{"formula": "Co3Pd2", "sg": "I4/mmm, No. 139", "xc": "PBEsol", "net spin moment [μB/atom]": 1.18}
{"formula": "Fe3PtPd2", "sg": "P4/mmm, No. 123", "xc": "PBE", "net spin moment [μB/atom]": 1.64}
{"formula": "PtNi6 (100)", "sg": "C2/m, No. 12", "case": "10.0 Å thin film", "xc": "PBEsol", "net spin moment [μB/atom]": 0.62}
{"formula": "FeCo5 (001)", "sg": "P2/m, No. 10", "case": "6.0 Å thin film", "xc": "PBEsol", "net spin moment [μB/atom]": 1.87}
{"formula": "MnCoF4", "case": "(100) film, about 10 Å thick ({110} on the underlying tetragonal axes), with Br for the outermost F", "xc": "HSE03", "net spin moment [μB/atom]": 1.33}
{"formula": "HfNb2VO8", "sg": "Pmmm, No. 47", "xc": "r2SCAN", "net spin moment [μB/atom]": 0.25}
{"formula": "CrPt3Se8", "case": "isolated sheet", "xc": "r2SCAN", "remark": "not the ground state", "net spin moment [μB/atom]": 0.20}
{"formula": "hexagonal close-packed Ni", "xc": "PBE", "net spin moment [μB/atom]": 0.62, "lab value": "Ni (Fm-3m): saturation moment per atom = 0.606 μB (extrapolated to 0 K)"}
{"formula": "V3Mn3Sn2", "sg": "P-6m2, No. 187", "xc": "PBE", "net spin moment [μB/atom]": 0.44}
{"formula": "MgMn6Ga3As3", "sg": "P-6m2", "xc": "LAK", "net spin moment [μB/atom]": 1.16}
{"formula": "FeNiCl4", "sg": "C2/m", "case": "sheet, 2 layers", "xc": "LDA", "net spin moment [μB/atom]": 1.00}
{"formula": "FePd", "sg": "P63/mmc, No. 194", "xc": "PBE", "net spin moment [μB/atom]": 1.62, "lab value": "FePd (alloy, Fm-3m): saturation moment per atom = 1.685 μB (magnetic induction)"}